At the PET-OMAD-S (machine-learned potential) level, PbSi2Ge3 (space group C222) ((010) biaxial strain, ε = -1.5%) shows a volume of 23.8 Å³ per atom.
Experimentally, ReO3 (Pm-3m) has a volume of 13.02 Å³/atom (diffraction). According to AM05, cubic rhenium(VI) oxide has a volume of 13.3 Å³ per atom.
At the MACE-MPA-0 (machine-learned potential) level, GaIr3 (space group Pm-3m) shows a longitudinal speed of sound in a polycrystal of 4.890 km/s, a transverse speed of sound in a polycrystal of 2.427 km/s and an elastic Debye temperature of 331.6 K.
At the revPBE level, MoVS5 (space group I4mm) shows a density of states within about 0.2 eV of the Fermi level of 0.642 states/eV per atom.